* orthorhombic O8 Ti3 W1 [Cmmm, No. 65], Vac_Ti[0] (site 1 of 2), 24-atom cell: PBE (remark: doubtful) density of states within about 0.4 eV of the Fermi level 0.000 states/eV per atom
* LaYRh6B2 [P4/mmm]: PBE energy of formation -0.73 eV/atom
* (100) tetragonal Bi1 La1 O1 Se2 surface [P4/nmm, No. 129], 8.2 Å film: PBEsol theoretical band gap 0.73 eV
* (001) rock-salt HfN surface [Fm-3m, No. 225], 6.8 Å film: r²SCAN surface energy 1.63 J/m2
* (10-10) hexagonal Hg1 S1 surface [P63mc, No. 186], 3.6 Å film: CHGNet 0.3.0+D3(BJ) (machine-learned potential) surface energy 0.26 J/m2
* tetragonal Ba2 O4 Ti1 [I4/mmm, No. 139], H_i[0], 35-atom cell: revPBE theoretical widest gap near the Fermi level 0.854 eV, theoretical gap between filled and empty levels 0.825 eV
* (001) tetragonal As1 Ni1 Rh1 surface [P4/nmm, No. 129], 12.2 Å film: PBEsol mean distance to the nearest neighbour 2.396 Å, distance between the film's outermost nuclei 10.18 Å, shortest distance between two atoms 2.350 Å
* (101) γ-ZrH surface, 8.2 Å film: PBEsol (remark: doubtful: it includes the strain energy of another functional's geometry) surface energy 1.71 J/m2
* nickeline (NiAs) [P63/mmc], (10-10) surface, 12.6 Å film: PBE mean distance to the nearest neighbour 2.410 Å, distance between the film's outermost nuclei 11.30 Å, shortest distance between two atoms 2.382 Å
* rhombohedral C2 Si1 W1 [R3m, No. 160], Vac_C[0] (3-fold site), 28-atom cell: revPBE density of states within about 0.4 eV of the Fermi level 0.318 states/eV per atom
* (110) B2 RbBr surface, 17.3 Å film: PBE+D3 electron affinity 1.51 eV
* (100) orthorhombic Al3 As1 In2 P4 surface [Imm2, No. 44], 8.0 Å film: PET-OMat-S (machine-learned potential) surface energy 0.70 J/m2
* B1 YSb: PBE bulk modulus 60 GPa; vs measured: bulk modulus = 58 GPa (synchrotron powder X-ray diffraction under pressure)
* orthorhombic Bi2 Se3 [Pnma, No. 62]: PBEsol lattice constant a 11.71 Å, lattice constant b 4.106 Å, lattice constant c 11.40 Å, density 7.934 g/cm³, mean distance to the nearest neighbour 2.797 Å, shortest distance between two atoms 2.746 Å; vs measured: a = 11.83, b = 4.09, c = 11.62 Å (diffraction, on the paper's own axes); Bi2 Se3 (R-3m): density = 7.51 g/cm³ (298 K)
* hexagonal Mo1 S2 Ta1 Te2 [P-6m2, No. 187], Mo_i[0], 24-atom cell: r²SCAN density of states within about 0.4 eV of the Fermi level 0.555 states/eV per atom
* (11-20) rhombohedral In1 Li5 Tl1 surface [R3m, No. 160], 6.8 Å film: LDA mean distance to the nearest neighbour 2.657 Å, distance between the film's outermost nuclei 4.714 Å, shortest distance between two atoms 2.580 Å